Computed values

We ran r2SCAN on Y3CuO5 (space group P1) and found that its formation enthalpy is -3.18 eV per atom.
We ran r2SCAN+rVV10 on As2CdSr2 (space group Cmc21) and found that its shear modulus G is 28 GPa and its Young's modulus is 69 GPa.
When H7LuMgTi (space group P21/c) is calculated with r2SCAN+rVV10, the atomic volume is 8.2 A^3/atom.
We ran r2SCAN+rVV10 on CuNiS4Y (space group Pc) and found that its formation enthalpy is -1.07 eV per atom.
We ran r2SCAN+rVV10 on BO6Sn2V (space group P-1) and found that its theoretical Eg^dir is 0.08 eV.
When Sb2O5 (space group C2/c) (no spin) is calculated with r2SCAN+rVV10, the atomic volume is 11.4 A^3/atom. In experiments on Sb2O5 (C2/c), the volume is 11.37 Å³/atom (diffraction).
When BiNbO4 (space group P213) is calculated with HSE06, the theoretical Eg^dir is 5.61 eV and the theoretical energy gap including spin-orbit interaction is 4.86 eV. In experiments on BiNbO4 (phase not stated), the band gap is 3.5 eV. In experiments on BiNbO4 (P-1), the optical gap is 3.36 eV (at an unstated temperature, by diffuse reflectance, on a polycrystal).
We ran HSE06 on YOsO4 (space group Pc) and found that its maximum local magnetic moment is 1.25 Bohr magnetons, its saturation magnetization is 0.00 T and its E(lowest non-FM order) − E(FM) is -162 meV per magnetic atom.
When La5YGe4 (space group P21/m) is calculated with r2SCAN, the density ρ is 5.91 g cm⁻³, the formation energy ΔEcp relative to the most competing phases is 63 meV atom⁻¹, the cohesive energy per atom is 4.79 eV per atom and the total density of states (TDOS) at EF is 0.44 per eV per atom.
When CuF4Fe2O2 (space group P42nm) is calculated with r2SCAN+U, the density ρ is 4.71 g cm⁻³ and the formation energy ΔEcp relative to the most competing phases is 73 meV atom⁻¹.
When Co3ILa4O14 (space group P1) is calculated with r2SCAN+U, the atomic volume is 13.3 A^3/atom.
We ran r2SCAN+rVV10 on a (0 1 0)-oriented Ba3Bi4Cs2 surface (space group P21/c) and found that its ionization potential (IP) is 2.49 eV.
We ran r2SCAN on AuBa6Hf2O18ScTi2 (space group P3m1) and found that its net magnetization is 0.00 μB/atom.
When a (20-21)-oriented BeFe6Si surface (space group P-6m2) is calculated with r2SCAN, the E_surf is 2.16 J/m².
We ran r2SCAN on MgPtTe2 (space group C2/m) (nonmagnetic calculation) and found that its formation enthalpy is -0.59 eV per atom.
When CuO5TaTi (space group P21/c) is calculated with HSE06, the theoretical band-gap energy is 2.52 eV.
We ran r2SCAN on Mg3Pd2Ti (space group Fd-3m) and found that its net magnetization is 0.00 μB/atom.
We ran r2SCAN+rVV10 on IrS3Sc (space group R-3) and found that its formation enthalpy is -1.25 eV per atom.
When Ba4Ni2O7 (space group C2/m) is calculated with r2SCAN, the density ρ is 6.24 g cm⁻³ and the cohesive energy per atom is 5.08 eV per atom.
We ran r2SCAN+rVV10 on Sn3O5 (space group P2/m) and found that its density ρ is 6.59 g cm⁻³, its formation energy ΔEcp relative to the most competing phases is 42 meV atom⁻¹ and its cohesive energy per atom is 4.87 eV per atom.
We ran r2SCAN on ZnAlN (space group Cc) and found that its density ρ is 4.78 g cm⁻³, its formation energy ΔEcp relative to the most competing phases is 79 meV atom⁻¹, its cohesive energy per atom is 4.29 eV per atom and its total density of states (TDOS) at EF is 0.10 per eV per atom.
When AgO5TiV (space group Pnma) is calculated with r2SCAN, the formation enthalpy is -2.38 eV per atom.
When IrMg3O6 (space group R-3) is calculated with r2SCAN, the shear modulus G is 70 GPa and the Young's modulus is 180 GPa.
We ran r2SCAN on a (0 0 1)-oriented AlFe6Ge surface (space group P4/mmm) and found that its E_surf is 2.06 J/m².
We ran r2SCAN on Br2CaCl4Gd2NaO5Y3 (space group Cm) and found that its density ρ is 4.30 g cm⁻³, its formation energy ΔEcp relative to the most competing phases is 45 meV atom⁻¹ and its cohesive energy per atom is 5.54 eV per atom.
When As3Cu2SrTa (space group C2/m) is calculated with r2SCAN, the formation enthalpy is -0.56 eV per atom.
We ran r2SCAN on MnPdPt (space group P4/mmm) and found that its shear modulus G is 74 GPa and its Young's modulus is 195 GPa.
When TiCr2Ir3 (space group P4/mmm) is calculated with r2SCAN, the atomic volume is 14.1 A^3/atom.
When CoLi2Sn5 (space group I-42d) is calculated with r2SCAN, the theoretical band-gap energy is 0.00 eV.
We ran PBEsol+DMFT at 600 K with a fixed double counting on CoPV (space group Pnma) (double counting: fixed, kelvin: 600) and found that its magnetic-ion character at the poorer band edge in DMFT, set to 0 if gapless or if a wide band determines the gap is 0.00 %.
We ran r2SCAN on Ta2ZnZr (space group P4mm) and found that its net magnetization is 0.00 μB/atom.
When CuMgMo2N3 (space group P2/m) is calculated with r2SCAN, the net magnetization is 0.00 μB/atom.